Simulation summary

compound & space group & case & measured & theory & remark & result \\
\hline
Mg4PCl5 & P-62m & - & - & WC & - & ΔH$_{f}$ -1.50 eV atom⁻¹ \\
trigonal Cu$_{2}$LiNaTe$_{2}$ & P$\bar{3}$m1 & - & - & LDA & - & direction-averaged hole mass m$_{h}$ (harmonic mean) 0.221 m_e \\
AuBiH4 & Cmmm & - & - & r2SCAN+D3(BJ) & - & density 8.975 g/cm3; average nearest-neighbour interatomic distance 1.854 Å; a-axis length 6.556 Å; b 7.375 Å; lattice constant c 3.138 Å; mean distance between the H site and its first-shell neighbors 2.049 Å \\
zinc-blende copper iodide & - & P = 4 GPa & CuI (F-43m) at ambient pressure: static permittivity 6.5 & GGA-PBE & - & total (electronic + ionic) dielectric constant 7.4 \\
PdH & Fm-3m & -0.8% biaxial strain in the (001) plane & - & r²SCAN & - & density 10.33 g/cm3; average nearest-neighbour interatomic distance 2.037 Å; shortest center-to-vertex distance in the Pd coordination polyhedron 2.037 Å; longest Pd–X distance (X = first-shell neighbor) 2.081 Å; strain component in the direction normal to (001) 1.353 % \\
rutile GeO2 & P42/mnm & -1% biaxial strain in the (001) plane & unstrained GeO2 (P42/mnm): volume 9.20 Å³/atom (diffraction) & GGA-PBE & - & average volume per atom 9.6 A^3/atom \\
orthorhombic Ni$_{5}$PtCoMn & Immm & - & - & AM05 & - & net magnetization 1.07 μB/atom \\
rhombohedral CdCs$_{2}$Se$_{2}$O$_{6}$ & R$\bar{3}$m & - & - & PBE+D3(BJ) & doubtful: it includes the strain energy of another functional's geometry & ΔH$_{f}$ -1.24 eV atom⁻¹ \\
tetragonal ZrTi$_{3}$O$_{8}$ & P$\bar{4}$m2 & using the Hf$_{3}$ZrO$_{8}$ cell parameters & - & r²SCAN & - & direction-averaged hole mass m$_{h}$ (harmonic mean) 1.477 m_e \\
orthorhombic MoTi$_{2}$ZrSi$_{8}$ & C222 & uniaxially strained by -3.6% along [001], zero transverse strain & - & SevenNet-0 (machine-learned potential) & - & E$_{strained}$ − E$_{unstrained}$ 15.00 meV/atom; uniaxial stress σ (positive in tension) -9.764 GPa \\
orthorhombic NiPtGeSi & Pmn2$_{1}$ & - & - & vdW-DF2 & doubtful: it includes the strain energy of another functional's geometry & ΔH$_{f}$ -0.05 eV atom⁻¹ \\
monoclinic Ta$_{2}$YLaO$_{8}$ & C2 & - & - & MACE-MPA-0+D3(BJ) (machine-learned potential) & - & average volume per atom 13.1 A^3/atom \\
Al4SbPAs2 & Pm & -3% biaxial strain in the (001) plane, other dimensions held & - & GFN1-xTB (tight binding) & without LO-TO splitting & highest optical phonon frequency at Γ 469 1/cm \\
monoclinic SnSi$_{7}$C$_{8}$ & Cm & +1% equibiaxial strain in (001), other strain components zero & - & GGA-PBEsol & - & average electron effective mass 0.30 m_e \\
KLiMnS2 & I-4m2 & - & - & GGA-PBEsol & not the ground state & B$_{0}$ 30 GPa \\
cubic perovskite strontium stannate & - & uniaxially strained by +2% along [111], zero transverse strain & - & GGA-PBE & doubtful & direction-averaged hole mass m$_{h}$ (harmonic mean) 1.045 m_e \\
cubic Mn$_{2}$PtCu & F$\bar{4}$3m & - & - & WC & not the ground state; doubtful: it includes the strain energy of another functional's geometry & ΔH$_{f}$ 0.00 eV atom⁻¹ \\
hexagonal silicon carbide & P6$_{3}$/mmc & - & - & non-SCC DFTB (tight binding) & - & energy difference ΔE with respect to the P63mc phase 1118 meV/atom \\
ScAlCO & R3m & at 20 GPa & ScAlCO (R-3m) at ambient pressure: volume 11.55 Å³/atom (293 K, diffraction) & GGA-PBEsol & - & average volume per atom 11.6 A^3/atom \\
tetragonal Rb$_{3}$BrI$_{2}$ & P4/mmm & using the Cs$_{3}$BrI$_{2}$ cell parameters & - & PET-OMAD-S (machine-learned potential) & without LO-TO splitting & highest optical phonon frequency at Γ 87 1/cm \\
cubic titanium dioxide & Fm$\bar{3}$m & using the ZrO$_{2}$ cell parameters & - & GGA-PBEsol & - & average nearest-neighbour interatomic distance 2.188 Å; avg. NN distance at the Ti site (8 neighbors) 2.188 Å \\
tetragonal MoWO$_{6}$ & P4/mmm & P = 6 GPa & - & GGA-PBE & - & calculated band gap E$_{g}$ 0.00 eV \\
rhombohedral In$_{2}$SeS & R3m & [0001] axis strained uniaxially by +1.5% & - & HSE06@PBE & - & calculated direct gap E$_{g}$,dir 1.228 eV \\
cubic GeSn & Fm$\bar{3}$m & - & - & r²SCAN & - & density 6.733 g/cm3; average nearest-neighbour interatomic distance 2.868 Å; a-axis length 5.736 Å; avg. NN distance at the Sn site (6 neighbors) 2.868 Å \\
orthorhombic CuNiHf$_{2}$ & Amm2 & -1% isotropic strain within the (001) plane & - & GGA-PBEsol & - & longest Cu–X distance (X = first-shell neighbor) 2.764 Å \\
FeC2N2S2 & C2/m & - & volume 16.92 Å³/atom (10 K, diffraction) & rev-vdW-DF2 & - & average volume per atom 16.1 A^3/atom \\
hexagonal diamond silicon & P6$_{3}$/mmc & +4.5% equibiaxial strain in (0001), other strain components zero & unstrained Si (Fd-3m): hole mass 0.49 m_e (300 K) & LDA & doubtful: the gap is so narrow that the bands may be inverted & direction-averaged hole mass m$_{h}$ (harmonic mean) 0.221 m_e \\
HfPtSi & Pnma & +1% biaxial strain in the (001) plane & - & GGA-PBEsol & without LO-TO splitting & highest optical phonon frequency at Γ 390 1/cm \\
hexagonal SnSTe & P$\bar{6}$m2 & using the ReSTe cell parameters & - & LDA & - & density of electronic states g(E) within roughly 0.2 eV on either side of the Fermi level 0.428 states/eV per atom \\
triclinic TaSbO$_{5}$ & P1 & P1 configuration, 33% heteroatomic pairs & - & HSE06@PBE & - & calculated band gap E$_{g}$ 3.71 eV \\
cubic VZrCl$_{6}$ & Fm$\bar{3}$m & - & - & SevenNet-0 (machine-learned potential) & not the ground state; without LO-TO splitting & highest optical phonon frequency at Γ 340 1/cm \\
copper(I) chloride & - & 2D sheet & - & HSE & - & E$_{vac}$ − E$_{CBM}$ 3.39 eV \\